When Na4GaCl5 (space group C2/m) is calculated with OFR2, the ΔHf is -1.66 eV/atom.
We ran MACE-MPA-0 (machine-learned potential) on LuCdPO (space group R-3m) and found that its bulk modulus is 113 GPa.
When La3YIn2Se3S3 (space group Cm) is calculated with HSE06, the calculated band gap Eg is 0.00 eV.
We ran SG4 on MgAgAuGeS4 (space group I-4) (remark: doubtful: it includes the strain energy of another functional's geometry) and found that its ΔE_mix vs. I-4 MgAg2GeS4 and I-4 MgAu2GeS4 is -0.182 meV/atom.
We ran r²SCAN-L on Si2GeSn (space group R3m) (+2.4% biaxial strain in the (0001) plane) and found that its density of states within about 0.2 eV of the Fermi energy is 0.030 states/eV per atom, its elastic strain energy is 10.65 meV/atom and its average in-plane stress (tensile positive) is 3.354 GPa.
When CoCuW2P4 (space group P-3m1) is calculated with SevenNet-0 (machine-learned potential), the lowest zone-center optical phonon frequency (negative if imaginary) is 48.79 cm^-1.
When Cs3Ag2Br (space group P4/mmm) (cell parameters taken from Cs3Ag2I) is calculated with HSE06, the calculated lowest direct band-gap energy E_dir is 1.362 eV.
When B1 LiCl is calculated with PBEsol (remark: without LO-TO splitting), the top zone-centre optical mode is 207 cm^-1. Measurements on LiCl (Fm-3m) find a highest zone-centre phonon of 201 cm⁻¹ (film, far-infrared transmission).
We ran r2SCAN on Nb2W (space group I4/mmm) and found that its density of states within about 0.2 eV of the Fermi energy is 0.972 states/eV per atom and its mean carrier speed at the Fermi energy is 5.341 10⁵ m/s.
When hexagonal close-packed Ti ((10-10) biaxial strain, ε∥ = +1.5%, ε⊥ = 0) is calculated with PBEsol+DMFT, the largest lasting magnetic moment of any d shell in the paramagnetic regime is 0.148 μ_B, the largest instantaneous d-shell magnetic moment is 1.680 μ_B and the quasiparticle mass renormalization is 1.217.
We ran TM on ordered Au2Te0.5Se2.5 (space group I4/m) (remark: doubtful: it includes the strain energy of another functional's geometry) and found that its ΔHf is 0.11 eV/atom.
We ran PBEsol on WRu3Si2 (space group P4/mmm) and found that its V/N is 13.0 Å³/atom.
When ZrSnS2Se2 (space group Pm) is calculated with HSE06, the calculated band gap Eg is 0.33 eV.
When CdZnSSe (space group Cm) is calculated with PBEsol, the ΔHf is -0.64 eV/atom.
We ran HSE06 on ordered Si1.5Ge0.5C3 (space group Cm) (under biaxial strain of -0.75% in the (100) plane) and found that its V/N is 9.9 Å³/atom.
When FeNiPd7 (space group Fmm2) is calculated with r2SCAN, the mean separation ⟨d⟩ between nickel and its 12 closest neighbors is 2.685 Å.
When Lu3GeS2 (space group P-3m1) is calculated with HSE06, the density of states within about 0.2 eV of the Fermi energy is 0.241 states/eV per atom.
We ran HSE06 on CdZn3Hg2S5Se (space group Cm) and found that its average of the 4 shortest interatomic distances from the Cd site is 2.570 Å.
When Y2IrSi (space group Amm2) is calculated with HSE06, the V/N is 22.0 Å³/atom.
We ran MS0 on ordered Mo0.5W0.5O3 (space group P4/n) and found that its calculated band gap Eg is 0.94 eV.
When VRu2Zn (space group P4/mmm) is calculated with HSE03, the lowest zone-center optical phonon frequency (negative if imaginary) is 101.6 cm^-1.
When CsCl-type VRu is calculated with vdW-DF-cx, the calculated band gap Eg is 0.00 eV. Measurements on it find a band gap of 0 eV (CsCl type, a metal, no gap).
We ran OFR2 on CuHf2Sb3 (space group P-4m2) and found that its ΔHf is -0.40 eV/atom.
We ran r2SCAN on ScGaAl2N4 (space group P2/m) and found that its isotropic aggregate VS is 5.922 km/s and its Debye temperature derived from elastic moduli is 925.1 K.